Compound; Space group; System; Method; Remark; Result; measured
Sn₃O₄ (tritin tetroxide); P2₁/c; lutetium-on-tin substitution (3-fold site), 1 in 12; BEEF-vdW; -; "calculated widest gap near the Fermi level 1.619 eV; calculated gap between filled and empty levels 0.000 eV"; Sn3O4 (P21/c): band gap = 2.46 eV (powder, nanostructure, UV-vis diffuse reflectance)
RbTlS5; Cm; -; HISS; -; "calculated widest gap near the Fermi level 2.904 eV; calculated gap between filled and empty levels 2.904 eV"; -
wurtzite-stannite copper zinc germanium sulfide; -; -; DSH; -; "calculated widest gap near the Fermi level 2.361 eV; calculated gap between filled and empty levels 2.361 eV"; band gap = 2.25 eV (wurtz-stannite, direct)
Cd₃ZnTe₄; P-4m2; -; r²SCAN; -; "calculated widest gap near the Fermi level 1.236 eV; calculated gap between filled and empty levels 1.236 eV"; -
Tl₂Cu₂SnSe₄; Fmm2; neutral thallium-on-tin antisite defect, 36-atom cell; HSE06; doubtful: a missing or small moment may come from starting with too little spin, or none; "calculated widest gap near the Fermi level 0.831 eV; calculated gap between filled and empty levels 0.000 eV"; -
Ga₃Al₅As₇Sb; Cm; -; GGA-PBEsol; -; "calculated widest gap near the Fermi level 0.775 eV; calculated gap between filled and empty levels 0.775 eV"; -
6H-silicon carbide; P6₃mc; germanium-on-carbon substitution (site 1 of 3), 4.17% Ge; GGA-PBEsol; -; "calculated widest gap near the Fermi level 0.253 eV; calculated gap between filled and empty levels 0.253 eV"; undoped SiC (α (mainly 6H), P63mc): band gap = 2.86 eV (298 K)
RbSO4F; P-1; -; GGA-PBEsol; -; "calculated widest gap near the Fermi level 2.825 eV; calculated gap between filled and empty levels 2.825 eV"; -
LaSe₂ (lanthanum diselenide); C2/m; arsenic-on-selenium substitution (next to 4 La and 1 Se), 1 in 16; HSE06; -; "calculated widest gap near the Fermi level 0.959 eV; calculated gap between filled and empty levels 0.482 eV; net spin moment of the cell 0.999 μB; largest spin moment on one atom 0.294 μB"; LaSe2 (P21/c): band gap = 1.06 eV (film, optical transmission)
cinnabar-type mercury telluride; -; magnesium-on-mercury substitution, 16.7% Mg; HSE06; -; "calculated widest gap near the Fermi level 1.489 eV; calculated gap between filled and empty levels 1.489 eV"; undoped HgTe (phase not stated): band gap = 0.0 eV (zero-gap material)
Cs₂LiBi; Cmcm; -; HSE06; -; "calculated widest gap near the Fermi level 1.054 eV; calculated gap between filled and empty levels 1.054 eV"; -
SrSnP₂O₈; C2/m; -; PBEsol+D3(BJ); -; "calculated widest gap near the Fermi level 3.756 eV; calculated gap between filled and empty levels 3.756 eV"; SrSnP2O8 (phase not stated): optical gap = 3.76 eV (UV absorption edge, UV-Vis absorption)
InAl₃N₄; Pm; -; r²SCAN-L; -; "calculated widest gap near the Fermi level 2.422 eV; calculated gap between filled and empty levels 2.422 eV"; -
Li₂InAlSe₄; I-42m; titanium-on-indium substitution, 1 in 4; r²SCAN; -; "calculated widest gap near the Fermi level 0.989 eV; calculated gap between filled and empty levels 0.773 eV"; -
CsPbCO3F; P-6m2; Tl substituting for Pb, 1 in 6; vdW-DF2; doubtful: the cell's symmetry or starting geometry may have kept it from a lower structure; "calculated widest gap near the Fermi level 2.962 eV; calculated gap between filled and empty levels 0.000 eV"; undoped CsPbCO3F (P-6m2): band gap = 4.1 eV (experimental value quoted from Tran et al. 2014)
WMo₃Se₆Te₂; Imm2; -; MS0; -; "calculated widest gap near the Fermi level 0.804 eV; calculated gap between filled and empty levels 0.804 eV"; -